Calculated properties

At the GGA-PBEsol level, NaCu2InTiSe4 in P-42m (on the lattice of Cu2AgInTiSe4) shows a theoretical smallest direct gap of 0.818 eV.

At the r²SCAN level, tetragonal Ni₂LaGe₂ in I4/mmm, No. 139 shows a formation energy of -0.7 eV/atom.

At the HSE06 level, orthorhombic Ir₂InYO₇ in Imma, No. 74 shows a theoretical band gap of 0.0 eV.

According to rev-vdW-DF2, orthorhombic LiO₂I in Cmcm, No. 63 has an electron effective mass of 0.41 m_e.

According to PET-OMat-S (machine-learned potential), trigonal V₄Ti₃Nb₂ in P-3m1, No. 164 (-1% biaxial strain in the (0001) plane) has a volume of 16 Å³/atom.

At the PET-OMAD-S (machine-learned potential) level, Ge3Si2C in P3m1 (-1.5% uniaxial strain along [0001]) shows a volume of 18 Å³/atom.

At the r2SCAN+D3(BJ) level, monoclinic Nb₂PtTe₆ in C2/m, No. 12 shows a volume of 26 Å³/atom.

At the rVV10 level, monoclinic C₂H₇NS in Cc, No. 9 shows a volume of 9 Å³/atom. As measured, it has a volume of 9.54 Å³/atom (193 K, diffraction).

According to GGA-PBEsol, monoclinic ZrNaPO₅ in C2/c, No. 15 (+2.4% biaxial strain in the (001) plane) (remark: doubtful) has an electron effective mass of 1.37 m_e.

At the PET-MAD-S 1.6 (machine-learned potential) level, hexagonal GaW₃C₂ in P6₃/mmc, No. 194 (-1.6% biaxial strain in the (0001) plane) shows an energy relative to the unstrained cell of 3.602 meV/atom and a mean in-plane stress, positive in tension of -2.403 GPa.

At the LAK level, 2H delafossite CuYO₂ (-2.4% biaxial strain in the (10-10) plane) shows an electron effective mass of 0.72 m_e.

According to HSE06, trigonal Ni₃Pt₂Ge₄ in P3m1, No. 156 has a theoretical band gap of 0.0 eV.